Calculated properties

1. triclinic Hf15SiO32 (P1): r2SCAN meta-GGA shear modulus 91 GPa, modulus of elasticity 236 GPa
2. hexagonal MnOs (P-6m2): r2SCAN meta-GGA shear modulus 107 GPa, modulus of elasticity 275 GPa
3. LaCuIn (P-62m): r²SCAN+rVV10 shear modulus 32 GPa, modulus of elasticity 83 GPa
4. orthorhombic HfTaAs (Pnma): r2SCAN meta-GGA shear modulus 94 GPa, modulus of elasticity 240 GPa
5. oP10-FeB4: r2SCAN meta-GGA shear modulus 207 GPa, modulus of elasticity 499 GPa
6. monoclinic Sr2GeO4 (P2_1/c): r²SCAN+rVV10 shear modulus 45 GPa, modulus of elasticity 116 GPa
7. triclinic SrBi6V4O20 (P-1): r2SCAN meta-GGA shear modulus 31 GPa, modulus of elasticity 76 GPa
8. theta-CuAl2 (I4/mcm): r2SCAN meta-GGA shear modulus 43 GPa, modulus of elasticity 114 GPa; vs observed: shear modulus 41.4 GPa (4.2 K, ultrasonic pulse-echo), Young's modulus 103 GPa
9. tetragonal NbPt6Ga (P4/mmm): r2SCAN meta-GGA shear modulus 89 GPa, modulus of elasticity 240 GPa
10. orthorhombic LiMnFeO4 (Imma): r2SCAN meta-GGA shear modulus 71 GPa, modulus of elasticity 182 GPa
11. LuFe2 (P63/mmc): r2SCAN meta-GGA shear modulus 32 GPa, modulus of elasticity 87 GPa
12. monoclinic SrBi2 (P2_1/m): r²SCAN+rVV10 shear modulus 20 GPa, modulus of elasticity 49 GPa
13. orthorhombic AgMgGaSe3 (C222): r²SCAN+rVV10 shear modulus 17 GPa, modulus of elasticity 47 GPa
14. hexagonal Hf3InC2 (P6_3/mmc): r2SCAN meta-GGA shear modulus 119 GPa, modulus of elasticity 286 GPa
15. tetragonal Sr2FeAlO6 (P4/mmm): r²SCAN+U shear modulus 102 GPa, modulus of elasticity 252 GPa
16. orthorhombic Y3AlO6 (Cmc2_1): r2SCAN meta-GGA shear modulus 71 GPa, modulus of elasticity 184 GPa
17. SnTe (Pnma): r²SCAN+rVV10 shear modulus 16 GPa, modulus of elasticity 39 GPa; vs observed: SnTe (Fm-3m): shear modulus 20.8 GPa (isotropic average of measured elastic constants), Young's modulus 51.2 GPa (ultrasonic pulse echo)
18. monoclinic Ga2Te2S (Cc): r²SCAN+rVV10 shear modulus 19 GPa, modulus of elasticity 48 GPa
19. rhombohedral Lu2(CN2)3 (R32): r²SCAN+rVV10 shear modulus 28 GPa, modulus of elasticity 76 GPa
20. tetragonal Hf2MoSi2 (P4/mbm): r2SCAN meta-GGA shear modulus 118 GPa, modulus of elasticity 292 GPa
21. triclinic FeB2O4 (P-1): r²SCAN+U shear modulus 88 GPa, modulus of elasticity 226 GPa
22. tetragonal V8N (P4_2/mnm): r2SCAN meta-GGA shear modulus 67 GPa, modulus of elasticity 183 GPa
23. NaZr2AsTe2 (R-3m): r2SCAN meta-GGA shear modulus 33 GPa, modulus of elasticity 83 GPa
24. monoclinic W2As3 (C2/m): r2SCAN meta-GGA shear modulus 86 GPa, modulus of elasticity 215 GPa
25. orthorhombic AgZnGaTe3 (C222_1): r2SCAN meta-GGA shear modulus 20 GPa, modulus of elasticity 53 GPa
26. RhAl2Si2 (C2/m): r2SCAN meta-GGA shear modulus 50 GPa, modulus of elasticity 134 GPa
27. monoclinic Ba11Mg8Bi14 (C2/m): r2SCAN meta-GGA shear modulus 18 GPa, modulus of elasticity 45 GPa
28. orthorhombic TaRh2 (Pnma): r2SCAN meta-GGA shear modulus 68 GPa, modulus of elasticity 188 GPa
29. hexagonal ordered Hf0.5Ti0.5B2 (P6/mmm): r2SCAN meta-GGA shear modulus 259 GPa, modulus of elasticity 582 GPa
30. hexagonal BaGeTeO6 (P-6c2): r²SCAN+rVV10 shear modulus 49 GPa, modulus of elasticity 127 GPa
31. orthorhombic BaLa3Te4 (Cmmm): r²SCAN+rVV10 shear modulus 26 GPa, modulus of elasticity 67 GPa
32. LaLuO3 (Pnma): r2SCAN meta-GGA shear modulus 75 GPa, modulus of elasticity 193 GPa